DFT results

Task: estimate the WC result for Pb3S2Se (P21/m).
Answer: calculated smallest direct gap 0.354 eV

Task: estimate the HSE06+D3 result for a two-dimensional crystal of Ga₆Te₅Se (Cm) (2-layer).
Answer: calculated smallest direct gap 1.976 eV

Q: What does HSE06+D3(BJ) give for a two-dimensional crystal of ordered In₀.₈₇₅Ga₀.₁₂₅Se (Cm) (2-layer)?
A: The calculated smallest direct gap is 1.875 eV and the hole mass (harmonic mean over directions) is 3.049 m_e.

Task: estimate the HSE03 result for a two-dimensional crystal of ordered SnS₁.₅Te₀.₅ (C2/m) (1 monolayer).
Answer: calculated smallest direct gap 1.155 eV

Task: estimate the HSE12s result for defect wurtzite HC₂N₃.
Answer: calculated smallest direct gap 6.758 eV

Task: estimate the PBEsol result for SrHSBr (P6₃mc).
Answer: calculated smallest direct gap 3.871 eV

Task: estimate the HISS result for a (010)-oriented Pb₅HgTe₆ surface (C2/m) (slab thickness = 13.5 Å).
Answer: calculated smallest direct gap 1.530 eV

Task: estimate the HSE06 result for Cd₂Hg₂ZnS₅ (I4̄m2).
Answer: calculated smallest direct gap 1.474 eV

Task: estimate the HSE12s result for a (100)-oriented CaBiS₂Br surface (C2/m) (slab thickness = 13.2 Å).
Answer: calculated smallest direct gap 2.028 eV

Q: What does HSE06 give for ordered CdS₀.₈Te₀.₂ (I4̄m2)?
A: The calculated smallest direct gap is 1.384 eV.
Experiment gives CdS0.8Te0.2 (alloy, wurtzite, P63mc) an optical gap of 2.0 eV (film, direct allowed transition, optical transmission).

Task: estimate the HSE06 result for a (010)-oriented InAl₃As₃Sb surface (Cm) (slab thickness = 4.2 Å).
Answer: calculated smallest direct gap 2.587 eV

Q: What does HSE06+D3 give for a sheet of GaAlSeS (P-3m1) (4 layers)?
A: The calculated smallest direct gap is 3.045 eV.

Q: What does HISS give for a (112̄0)-oriented RbLi₂YCl₆ surface (R3̄) (slab thickness = 13.0 Å)?
A: The calculated smallest direct gap is 6.756 eV.

Q: What does HSE06 give for pyrite-type SnN₂?
A: The calculated smallest direct gap is 2.711 eV.

Q: What does HSE06 give for TlHfS₂F (P2₁/m)?
A: The calculated smallest direct gap is 2.224 eV.

Q: What does HSE06+D3 give for a two-dimensional crystal of InGa₅Se₅S (Cm) (2-layer)?
A: The calculated smallest direct gap is 2.419 eV.

Q: What does HISS+SOC give for a (100)-oriented BaCaSi surface (Pnma) (slab thickness = 4.2 Å)?
A: The calculated smallest direct gap is 0.799 eV.

Task: estimate the r2SCAN result for the (010) surface of Pb5S2SeTe2 (Imm2) (9.3 Å film).
Answer: calculated smallest direct gap 1.268 eV

Task: estimate the HSEsol result for a sheet of MgCd2Cl6 (C2/m) (3 layers).
Answer: calculated smallest direct gap 5.200 eV

Task: estimate the HISS result for a (110)-oriented Cs₂KIrF₆ surface (Fm3̄m) (slab thickness = 6.4 Å).
Answer: calculated smallest direct gap 4.298 eV

Task: estimate the PBEsol result for Na₅HCl₄ (I4/mmm).
Answer: calculated smallest direct gap 4.381 eV

Q: What does HISS give for the (11-20) surface of Ga4BP4Sb (R3m) (3.8 Å film)?
A: The calculated smallest direct gap is 2.280 eV.

Task: estimate the HSE06 result for a (110)-oriented Na₃BrI₂ surface (I4/mmm) (slab thickness = 15.7 Å).
Answer: calculated smallest direct gap 4.819 eV

Task: estimate the HSE06 result for a (100)-oriented Li₂ZnSiS₄ surface (I4̄) (slab thickness = 8.3 Å).
Answer: calculated smallest direct gap 4.268 eV

Task: estimate the HISS result for a (110)-oriented InCu₃O₂ surface (Cmce) (slab thickness = 11.4 Å).
Answer: calculated smallest direct gap 1.376 eV

Q: What does LDA give for scandium niobate (C2/m)?
A: The calculated smallest direct gap is 3.719 eV.
As measured, ScNbO4 (P2/c) has an optical gap of 4.8 eV (from a fit with excitons, not a Tauc plot, at room temperature, by diffuse reflectance, on a powder).

Task: estimate the N12-SX result for a (001)-oriented IrPTe surface (P2₁/c) (slab thickness = 9.1 Å).
Answer: calculated smallest direct gap 0.474 eV

Task: estimate the HISS result for a (100) film of KGeF3 (about 14 Å thick (on the ordered crystal's own axes), with Na for the outermost K).
Answer: calculated smallest direct gap 4.833 eV

Task: estimate the HISS result for a two-dimensional crystal of vanadium(V) oxyfluoride (P2₁/c) (2-layer).
Answer: calculated smallest direct gap 6.427 eV

Q: What does r2SCAN+D3(BJ) give for a (001)-oriented tetragonal yttrium niobate surface (slab thickness = 8.2 Å)?
A: The calculated smallest direct gap is 4.327 eV.
In the lab, bulk YNbO4 (C2/c) shows an optical gap of 4.4 eV (luminescence excitation spectrum).

Q: What does HSE06 give for the (11-20) surface of SnGe4Se2Te3 (R3m) (6.2 Å film) (remark: doubtful: the cell's symmetry or starting geometry may have kept it from a lower structure)?
A: The calculated smallest direct gap is 1.212 eV.

Q: What does mTASK give for the (001) surface of Li2O (P42/mnm) (4.6 Å film) (remark: doubtful: the result may have an error that comes from the set-up or the analysis)?
A: The calculated smallest direct gap is 4.640 eV.